Computed values

ZnS, (10-10) film, about 10 Å thick, with O for the outermost S
functional: DFT-LDA
ionization potential: 6.0 eV

RbMnBr3 (P63/mmc), (10-10) surface, 13.2 Å film
functional: DFT (PBE)
magnetic moment: 1.0 μB/atom

NiPtSi(110) surface (F-43m, cubic), film thickness 3.9 Å
functional: DFT-LDA
work function: 5.3 eV

Mn4SbAs3 (P-6m2)
functional: PW91
density of states within about 0.4 eV of the Fermi level: 0.705 states/eV per atom
spin polarisation near the Fermi level: -16.52 %
largest spin moment on one atom: 2.967 μB

GaAl<sub>5</sub>N<sub>6</sub> (P31m, trigonal), cadmium dopant on an aluminum site (site 2 of 2), with 6.67% cadmium
functional: r²SCAN+rVV10
remark: doubtful
net spin moment of the cell: 1 μB

ZnMn(110) surface (Pm-3m, cubic), film thickness 6.2 Å
functional: DFT (PBEsol)
density of states within about 0.2 eV of the Fermi level: 0.869 states/eV per atom
largest spin moment on one atom: 3.336 μB

YIr2Si2 (I4/mmm)
functional: r²SCAN+SOC
density of states within about 0.4 eV of the Fermi level: 0.296 states/eV per atom

SnCs<sub>2</sub>Br<sub>2</sub>I<sub>4</sub>(110) surface (Imm2, orthorhombic), film thickness 13.2 Å
functional: HSE06@PBE
calculated smallest direct gap: 1.329 eV
measured: SnCs2Br2I4 (alloy, Fm-3m): optical gap 1.4 eV (film, UV-vis-NIR absorption edge)

Sb<sub>3</sub>Ga<sub>3</sub>P<sub>2</sub>As<sub>4</sub> (Cm, monoclinic)
functional: DFT (PBEsol)
lattice constant a: 15.24 Å
lattice constant b: 3.996 Å
lattice constant c: 9.697 Å
density: 5.527 g/cm³
mean distance to the nearest neighbour: 2.484 Å
β of the conventional cell: 107.7 °

GeSiO<sub>4</sub> (Cmmm, orthorhombic), neutral germanium-site vacancy, supercell size: 24 atoms
functional: DFT (PBEsol)
remark: doubtful: the cell isn't fully relaxed
net spin moment of the cell: 0.459 μB
largest spin moment on one atom: 0.054 μB

Rb2O6IBr (R3m), N substituting for O (next to 1 I), 16.7% N
functional: DFT-LDA
calculated widest gap near the Fermi level: 2.068 eV
calculated gap between filled and empty levels: 0.000 eV

Th(110) surface (Fm-3m, cubic), film thickness 5.3 Å
functional: DFT (PBEsol)
surface energy: 1.4 J/m2

Mo<sub>4</sub>Nb<sub>2</sub>Ti (Cm, monoclinic), neutral niobium-on-titanium antisite, supercell size: 28 atoms
functional: DFT (PBEsol)
density of states within about 0.4 eV of the Fermi level: 0.789 states/eV per atom

Sn<sub>2</sub>GaY<sub>2</sub>As(010) surface (Amm2, orthorhombic), film thickness 6.6 Å
functional: DFT (PBEsol)
calculated band gap: 0.0 eV

SnMnCa(100) surface (P4/nmm, tetragonal), film thickness 6.7 Å
functional: DFT (PBEsol)
remark: not the ground state
work function: 3.4 eV

MoSTe (R3m, rhombohedral), freestanding sheet, 1L nanosheet
functional: PBE+D3(BJ)
calculated band gap: 1.2 eV

Ga<sub>2</sub>NP(11-20) surface (R3m, rhombohedral), film thickness 5.3 Å
functional: PBE+D3(BJ)
remark: doubtful: it includes the strain energy of another functional's geometry
surface energy: 1.0 J/m2

VB2, (11-20) film, about 8 Å thick, with Ta for the outermost V
functional: DFT (r2SCAN)
work function: 4.5 eV

fcc Ni
functional: DFT-LDA
density of states within about 0.2 eV of the Fermi level: 1.650 states/eV per atom
mean Fermi velocity: 2.893 10⁵ m/s
spin polarisation near the Fermi level: -79.64 %
largest spin moment on one atom: 0.622 μB
measured: ordered moment 0.6 μB (for Ni, reduced to saturation at 0 K)

PtNiCo<sub>6</sub>Si<sub>8</sub> (R3, rhombohedral)
functional: DFT (r2SCAN)
remark: doubtful: it includes the strain energy of another functional's geometry
energy of mixing from Co3PtSi4 and Co3NiSi4 in the R3 structure: 1.836 meV/atom

KRbH<sub>2</sub>(11-20) surface (R-3m, rhombohedral), film thickness 8.3 Å
functional: PET-OMAD-S (machine-learned potential)
surface energy: 0.3 J/m2

CaBe2Ge2-type Ni<sub>2</sub>LaAs<sub>2</sub>(100) surface, film thickness 8.5 Å
functional: DFT (PBE)
density of states within about 0.2 eV of the Fermi level: 0.707 states/eV per atom

SnTaS<sub>2</sub>Se<sub>2</sub> (Pm, monoclinic), freestanding sheet, 1L nanosheet
functional: r²SCAN+D3(BJ)
density of states within about 0.2 eV of the Fermi level: 0.383 states/eV per atom

Ga<sub>3</sub>InO<sub>6</sub> (R3, rhombohedral)
functional: SevenNet-l3i5 (machine-learned potential)
volume: 11 Å³/atom

HgCsSb (P6<sub>3</sub>/mmc, hexagonal), tin dopant on an antimony site, with 25% tin
functional: DFT (r2SCAN)
lattice constant a: 4.894 Å
lattice constant c: 11.86 Å
mean distance from the doped site to its 3 nearest neighbours: 2.826 Å
change in volume per atom: 0.413 %

zinc-blende AlAs(110) surface, film thickness 8.1 Å
functional: DFT (r2SCAN)
calculated smallest direct gap: 2.028 eV
measured: bulk AlAs (F-43m): smallest direct gap 3.13 eV

Co2Ni2As3P (Pmm2)
functional: PET-OMat-S (machine-learned potential)
formation energy: -0.3 eV/atom

Ti<sub>2</sub>NCl(11-20) surface (P-6m2, hexagonal), film thickness 6.0 Å
functional: DFT-LDA
work function: 3.3 eV

HfSnO4 (Cmmm), (100) surface, 16.9 Å film
functional: DFT-LDA
electron affinity: 6.3 eV

AlGaNi<sub>2</sub>(110) surface (Fm-3m, cubic), film thickness 8.1 Å
functional: WC
density of states within about 0.2 eV of the Fermi level: 0.484 states/eV per atom

CuTh<sub>2</sub>(101) surface (I4/mcm, tetragonal), film thickness 11.1 Å
functional: DFT (PBEsol)
density of states within about 0.2 eV of the Fermi level: 1.275 states/eV per atom

AlGa<sub>3</sub>N<sub>4</sub> (Pm, monoclinic), neutral nitrogen-site vacancy (site 1 of 4), 32-atom simulation cell, with respect to the elemental phases
functional: DFT-LDA
remark: doubtful: it includes the strain energy of another functional's geometry
formation energy: 5.2 eV